First-principles data

compound & symmetry & case & measured & method & remark & result \\
\hline
tetragonal NaBaSF & P4/nmm & - & - & HLE16 & - & ⟨ε$_{∞}$⟩ 3.043; n$_{∞}$ (orientational average) 1.744; n$_{e}$ − n$_{o}$ -0.086 \\
hexagonal Tl$_{3}$BO$_{3}$ & P6$_{3}$/m & - & - & r2SCAN+D3(BJ)-ATM & - & ⟨ε$_{∞}$⟩ 5.449; n$_{∞}$ (orientational average) 2.334 \\
tetragonal Hf$_{2}$ZrGeO$_{8}$ & I$\bar{4}$ & - & - & r2SCAN+D3(BJ) & - & ⟨ε$_{∞}$⟩ 4.604; n$_{∞}$ (orientational average) 2.146; n$_{e}$ − n$_{o}$ -0.083 \\
tetragonal BeMg$_{2}$ZnTe$_{4}$ & P$\bar{4}$2m & - & - & DFT (PBEsol) & - & ⟨ε$_{∞}$⟩ 6.914; n$_{∞}$ (orientational average) 2.629; n$_{e}$ − n$_{o}$ -0.030 \\
orthorhombic YLiSSe & Cmm2 & - & - & DFT (PBEsol) & - & ⟨ε$_{∞}$⟩ 6.690; n$_{∞}$ (orientational average) 2.587 \\
hexagonal KHIBr & P6$_{3}$mc & - & - & r2SCAN meta-GGA & - & ⟨ε$_{∞}$⟩ 2.465; n$_{∞}$ (orientational average) 1.570; n$_{e}$ − n$_{o}$ 0.288 \\
tetragonal Cs$_{2}$Ag$_{2}$SeTe & P4mm & - & - & DFT (PBEsol) & doubtful & ⟨ε$_{∞}$⟩ 7.146; n$_{∞}$ (orientational average) 2.673 \\
tetragonal Cs$_{2}$Na$_{2}$Mg$_{4}$As$_{3}$P & I4mm & - & - & r2SCAN meta-GGA & - & ⟨ε$_{∞}$⟩ 6.066; n$_{∞}$ (orientational average) 2.463 \\
SiO2 & C2221 & - & SiO2 (phase not stated): electronic permittivity = 2.37; SiO2 (quartz): refractive index = 1.544 (white light) & r2SCAN+D3(BJ)-ATM & - & ⟨ε$_{∞}$⟩ 2.151; n$_{∞}$ (orientational average) 1.467 \\
orthorhombic CsRb$_{3}$TeHI & Imm2 & sheared by +4.5% between the [100] and [010] axes & - & r2SCAN+D4 & - & ⟨ε$_{∞}$⟩ 3.188; n$_{∞}$ (orientational average) 1.786 \\
Zn2PN3 & Cmc21 & - & - & DFT-LDA & - & ⟨ε$_{∞}$⟩ 5.351; n$_{∞}$ (orientational average) 2.313 \\
tetragonal Na$_{2}$Ca$_{2}$AsP & P$\bar{4}$m2 & - & - & DFT (PBEsol) & - & ⟨ε$_{∞}$⟩ 6.313; n$_{∞}$ (orientational average) 2.513; n$_{e}$ − n$_{o}$ 0.002 \\
AlInSiS & Cc & - & - & DFT (PBEsol) & doubtful & ⟨ε$_{∞}$⟩ 11.10; n$_{∞}$ (orientational average) 3.332 \\
triclinic ZnIn$_{2}$S$_{2}$Se$_{2}$ & P1 & - & - & r2SCAN meta-GGA & - & ⟨ε$_{∞}$⟩ 6.127; n$_{∞}$ (orientational average) 2.475 \\
tetragonal LiAgGa$_{2}$Se$_{4}$ & I$\bar{4}$2m & with the lattice vectors of LiAgGa$_{2}$S$_{4}$ & - & r2SCAN+D3(BJ) & - & ⟨ε$_{∞}$⟩ 6.458; n$_{∞}$ (orientational average) 2.541 \\
tetragonal MgAl$_{2}$Se$_{4}$ & I422 & - & - & DFT (PBEsol) & doubtful & ⟨ε$_{∞}$⟩ 8.128; n$_{∞}$ (orientational average) 2.851 \\
orthorhombic Cd$_{2}$Mg$_{2}$S$_{3}$Se & Pmm2 & pressurized to 3 GPa & - & DFT-LDA & - & ⟨ε$_{∞}$⟩ 5.361; n$_{∞}$ (orientational average) 2.315 \\
cubic Ba$_{2}$GaSbO$_{6}$ & Fm$\bar{3}$m & - & - & AK13 & doubtful & ⟨ε$_{∞}$⟩ 4.462; n$_{∞}$ (orientational average) 2.112 \\
tetragonal SiGeO$_{4}$ & I$\bar{4}$ & - & - & r2SCAN+D3(BJ) & - & ⟨ε$_{∞}$⟩ 2.406; n$_{∞}$ (orientational average) 1.551; n$_{e}$ − n$_{o}$ 0.011 \\
monoclinic Li$_{2}$InRhO$_{4}$ & P2/m & - & - & DFT (PBEsol) & doubtful & ⟨ε$_{∞}$⟩ 5.462; n$_{∞}$ (orientational average) 2.337 \\
orthorhombic K$_{2}$CaH$_{3}$F & Immm & - & - & AK13 & - & ⟨ε$_{∞}$⟩ 2.102; n$_{∞}$ (orientational average) 1.450 \\
rhombohedral NaGeCl$_{3}$ & R3c & - & - & DFT-LDA & doubtful & ⟨ε$_{∞}$⟩ 2.902; n$_{∞}$ (orientational average) 1.703; n$_{e}$ − n$_{o}$ -0.027 \\
rhombohedral SrClBr & R$\bar{3}$m & +0.5% (11$\bar{2}$0) biaxial strain & - & r2SCAN+D3(BJ)-ATM & - & ⟨ε$_{∞}$⟩ 2.924; n$_{∞}$ (orientational average) 1.710 \\
monoclinic wolframite ScNbO$_{4}$ & - & +1% [001] uniaxial strain & - & AK13 & - & ⟨ε$_{∞}$⟩ 5.035; n$_{∞}$ (orientational average) 2.244 \\
AgAlGeSe2S2 & C2 & - & - & r2SCAN meta-GGA & - & ⟨ε$_{∞}$⟩ 6.270; n$_{∞}$ (orientational average) 2.504 \\
KRbPdO2 & C2/m & - & - & DFT (PBEsol) & - & ⟨ε$_{∞}$⟩ 4.485; n$_{∞}$ (orientational average) 2.118 \\
monoclinic Sc$_{4}$Se$_{3}$STe$_{2}$ & C2 & +2% (010) biaxial strain & - & EV93 & doubtful & ⟨ε$_{∞}$⟩ 9.757; n$_{∞}$ (orientational average) 3.124 \\
trigonal CaCd$_{2}$Sb$_{2}$ & P$\bar{3}$m1 & pressurized to 8 GPa & CaCd2Sb2 (P-3m1) at ambient pressure: thermal conductivity = 1.06 W/(m K) (295 K, less the electrons' part, measured total less a negligible Wiedemann-Franz part) & r2SCAN meta-GGA & doubtful & ⟨ε$_{∞}$⟩ 13.26; direction-averaged lattice contribution to the thermal conductivity at 300 K 3.107 W/m·K; κ$_{lat}$ ⊥ c at 300 K 3.160 W/m·K; κ$_{L}$ along the c axis at 300 K 3.002 W/m·K; average lattice thermal conductivity of the isotopically pure crystal at 300 K 3.130 W/m·K; n$_{∞}$ (orientational average) 3.642 \\
monoclinic La$_{4}$Se$_{3}$SCl$_{4}$ & Pm & +1.2% (001) biaxial strain & - & r2SCAN+D3(BJ) & - & ⟨ε$_{∞}$⟩ 6.098; n$_{∞}$ (orientational average) 2.470 \\
chalcopyrite-type CuPN$_{2}$ & - & -2.4% (110) biaxial strain & - & PBEsol+U & - & ⟨ε$_{∞}$⟩ 5.940; n$_{∞}$ (orientational average) 2.437 \\
rhombohedral CaCd$_{3}$ZnTe$_{5}$ & R3m & - & - & DFT (PBEsol) & doubtful & ⟨ε$_{∞}$⟩ 7.883; n$_{∞}$ (orientational average) 2.808 \\
monoclinic K$_{2}$CdThTeS$_{3}$ & Pm & - & - & r2SCAN meta-GGA & - & ⟨ε$_{∞}$⟩ 5.010; n$_{∞}$ (orientational average) 2.238 \\